orthorhombic AlB2N3 (Cmc21), external pressure of 12 GPa by PBE => mean electron effective mass 0.87 m_e
HfSn2S5Se, sheet by HSE06@PBE => calculated band gap 1.54 eV
Pb2Bi2Te5 (Cm) by PBE => volume 37.1 Å³/atom
trigonal TiO2 (P3221), (0001) in-plane biaxial strain of +2.4%, no out-of-plane cell relaxation by PBEsol => calculated smallest direct gap 3.177 eV; vs experimental value: unstrained TiO2 (anatase, I41/amd): smallest direct gap 3.5 eV
monoclinic Al7N2P3As2 (Cm), external pressure of 3 GPa by HSE06@PBE => calculated smallest direct gap 1.638 eV
monoclinic Al4Te2SeS (Pm) by PBE+D3(BJ) (remark: without LO-TO splitting) => highest zone-center phonon frequency 454 cm-1
orthorhombic Hf3Zr3N8 (Imm2) by PBE => density 8.053 g/cm³, mean distance to the nearest neighbour 2.129 Å, lattice constant a 6.441 Å, lattice constant b 6.465 Å, lattice constant c 9.124 Å, mean distance from the Hf site to its first shell of neighbours 2.181 Å
orthorhombic ReMo2WS8 (Pmm2) by r2SCAN+rVV10 => density of states within about 0.4 eV of the Fermi level 0.244 states/eV per atom
hexagonal Bi2Na3K3 (P-6m2) by r2SCAN => mean electron effective mass 0.06 m_e
tetragonal AlCoRuTa (P4mm) by MACE-MPA-0 (machine-learned potential) => bulk modulus 223 GPa
Pt3TeSSe4, 2D sheet, uniaxially strained by -0.8% along a shortest lattice vector by PBEsol => lattice constant a 3.680 Å, lattice constant b 19.31 Å, mean distance to the nearest neighbour 2.476 Å, height between the outermost atoms 2.949 Å, shortest distance from Pt to its first shell of neighbours 2.394 Å, longest distance from Pt to its first shell of neighbours 2.638 Å
tetragonal AlCuO2 (P4mm), with the lattice vectors of CuGaO2 by LDA+U => density of states within about 0.2 eV of the Fermi level 0.284 states/eV per atom, mean Fermi velocity 5.268 10⁵ m/s
monoclinic IrNa2O3 (C2/m) by LDA => formation energy -1.59 eV/atom
orthorhombic BiSbO4 (Cmmm) by PBE => volume 14.8 Å³/atom; vs experimental value: BiSbO4 (C2/c): volume 12.86 Å³/atom (293 K, diffraction)
rhombohedral Pb2SSe (R-3m) by PW91 => calculated smallest direct gap 0.450 eV; vs experimental value: PbS0.5Se0.5 (alloy, Fm-3m): band gap 0.33 eV (300 K)
rock-salt TaC (Fm-3m), external pressure of 7.5 GPa by PBE => calculated band gap 0.00 eV
tetragonal ZnFeO2 (P4mm) by r2SCAN+rVV10 (remark: doubtful: it relaxed to a cell whose proportions differ from the given one's by over 8%) => volume 12.9 Å³/atom
monoclinic PdAgCo2 (P2/m), FM ordering by rSCAN => net magnetic moment 1.03 μB/atom
orthorhombic tridymite (SiO2) (C2221), -2.4% biaxial strain parallel to (100) by HSE06@PBE (remark: doubtful: differences from other cells or methods may come from unequal k-meshes, smearings or other settings) => calculated band gap 7.53 eV; vs experimental value: unstrained SiO2 (hexagonal, P3121): band gap 8.9 eV (direct)
monoclinic Cu3AgRh2 (Pm) by MACE-MPA-0 (machine-learned potential) => formation energy 0.10 eV/atom
InGa4As5 (R3m), at 8 GPa by PBEsol => mean electron effective mass 0.05 m_e
cubic perovskite AgNiF3 by r2SCAN (remark: doubtful) => bulk modulus 111 GPa
ZrSiO4 (P-4m2) by MS2 => calculated band gap 2.57 eV; vs experimental value: ZrSiO4 (phase not stated): band gap 6.5 eV (approximate)
ZnInPS (R3m) by PBEsol => elastic constant C13 40.21 GPa, elastic constant C33 128.2 GPa, elastic constant C44 27.16 GPa